| crystal | symmetry | system | measured | theory | remark | E_f [eV per atom] |
|---|---|---|---|---|---|---|
| PbC | R-3m | - | - | LDA | - | 1.0 |
| CuCo | P6_3/mmc | - | - | PET-OMat-S (machine-learned potential) | - | 0.1 |
| NbTaP2 | Pmm2 | - | - | MACE-MPA-0 (machine-learned potential) | - | -0.9 |
| AuAg3 | Cmmm | - | - | PET-OMat-S (machine-learned potential) | - | 0.0 |
| TaHfSe4 | - | 2D form | - | r²SCAN | doubtful: it includes the strain energy of another functional's geometry | -1.2 |
| CsCl-type LaZn | Pm-3m | - | formation enthalpy = -59.99 kJ/mol (powder, 298 K, solution calorimetry in liquid tin) | PET-OMAD-S (machine-learned potential) | - | -0.4 |
| MgZn3O4 | Pm | - | - | PBEsol | - | -1.8 |
| Mn2STe | R-3m | - | - | SCAN | doubtful: it includes the strain energy of another functional's geometry | -0.6 |
| Ba3Sr3Sn2S2 | P-4m2 | - | - | PET-OMat-S (machine-learned potential) | - | -1.0 |
| AlNbTiC | P-3m1 | P-3m1-type order, 17% pairs of dissimilar atoms | - | PET-MAD-S 1.6 (machine-learned potential) | - | -0.7 |
| AlInSc2N4 | R3m | - | - | PET-MAD-S 1.6 (machine-learned potential) | - | -1.4 |
| CoFeGeSi | P2_1 | - | - | PBEsol | doubtful: it includes the strain energy of another functional's geometry | -0.3 |
| NbTaC2 | Pmm2 | - | - | LAK | doubtful: it includes the strain energy of another functional's geometry | -0.2 |
| 15R-ZnS | - | initial space group R3m, form 2 | ZnS (phase not stated): formation enthalpy = -202.9 kJ/mol (298 K) | PET-OMat-S (machine-learned potential) | - | -0.8 |
| Nb3Hf3C2N4 | C2/m | - | - | PBEsol | - | -1.4 |
| ZrHf4N5 | I4/mmm | - | - | PBE | - | -1.9 |